First-principles data

Q: What does r2SCAN meta-GGA give for BaIr3Ga2 (P6/mmm)?
A: The electric field gradient V_zz at Ba is 7.22 ×10²¹ V/m², the electric field gradient asymmetry η at the barium nucleus is 0.00, the absolute value of eQV_zz/h at the barium nucleus is 41.2 MHz, the position of the highest-frequency peak in the barium NQR spectrum is 20.6 MHz, the electric field gradient V_zz at Ga is -8.86 ×10²¹ V/m² and the electric field gradient asymmetry η at the gallium nucleus is 0.00.

Q: What does r²SCAN+U give for IrMnBa2O6 (Fm-3m)?
A: The opposite-spin valence band edge below the VBM is 0.53 eV and the energy separation between the spin-up and spin-down conduction band minima is 2.51 eV.

Q: What does r2SCAN meta-GGA give for InNiCoSc (F-43m)?
A: The In 5s electron count per atom (filled states) is 1.2, the DOS-weighted average of E − E_F over occupied In 5s states is -6.57 eV, the In 5p electron count per atom (filled states) is 2.8 and the DOS-weighted average of E − E_F over occupied In 5p states is -2.97 eV.

Task: estimate the r2SCAN meta-GGA result for PdMnNb2 (P4/mmm).
Answer: magnetic moment per atom 0.0 Bohr magnetons per atom

Task: estimate the r²SCAN+rVV10 result for Tl5Br2Cl3 (C2/m).
Answer: m_e* (22° from [101]) 0.30 mₑ, m_e* (2° from [10−1]) 0.34 mₑ and electron effective mass along [010] 0.36 mₑ

Q: What does r²SCAN+rVV10 give for NpBi2Na3Se6 (C2/m)?
A: The Np spin moment magnitude (with SOC) is 3.58 μ_B.

Task: estimate the r²SCAN+rVV10 result for PdTeO3 (P21/m).
Answer: elastic constant C44 31.1 GPa, elastic constant C55 30.9 GPa, elastic constant C66 13.9 GPa, elastic constant C15 -2.0 GPa, elastic constant C25 -24.7 GPa and elastic constant C35 18.3 GPa

Task: estimate the r2SCAN meta-GGA result for AlCr8V3 (P3m1).
Answer: Re ε_r at 633 nm wavelength 8.4 and dielectric loss factor ε″ at 633 nm wavelength 39

Task: estimate the r²SCAN+rVV10 result for GaSbTe3 (P21/m).
Answer: B_0 22 GPa

Q: What does r2SCAN meta-GGA give for Ga4V8CN3 (P-3m1)?
A: The magnetic moment per atom is 0.0 Bohr magnetons per atom.

In the lab, Rb2GeSe3 (C2/m) shows a volume of 33.99 Å³/atom (diffraction).
Q: What does r²SCAN+rVV10 give for Rb2GeSe3 (P-1)?
A: The average volume per atom is 34 Å3/atom.

Task: estimate the r2SCAN meta-GGA result for Zr3Hf8 (R-3m).
Answer: enthalpy of formation 0.1 eV/atom

Q: What does r²SCAN+rVV10 give for NH4SbO2 (P21/c)?
A: The average volume per atom is 10 Å3/atom.

Q: What does r2SCAN meta-GGA give for In2La6Sb (P-62m)?
A: The In 5p electron count per atom (filled states) is 2.2, the DOS-weighted average of E − E_F over occupied In 5p states is -1.00 eV, the Sb 5s electron count per atom (filled states) is 1.5, the DOS-weighted average of E − E_F over occupied Sb 5s states is -9.48 eV, the Sb 5p electron count per atom (filled states) is 3.6 and the DOS-weighted average of E − E_F over occupied Sb 5p states is -2.86 eV.

Q: What does r²SCAN+rVV10 give for C3H12Li2N6O7S (C2/c)?
A: The average Li Bader charge is 0.91 e, the average C Bader charge is 2.02 e, the average O Bader charge is -1.41 e, the average N Bader charge is -1.31 e, the average H Bader charge is 0.48 e and the average S Bader charge is 4.09 e.

Task: estimate the r²SCAN+SOC result for InCs4AsCl12 (P4/mmm).
Answer: valence-band spin splitting 0.00 meV, linear-in-k valence-band spin-splitting parameter 0.00 eV Å, SOC-induced conduction-band spin splitting 0.00 meV and spin-splitting coefficient α_CB 0.00 eV Å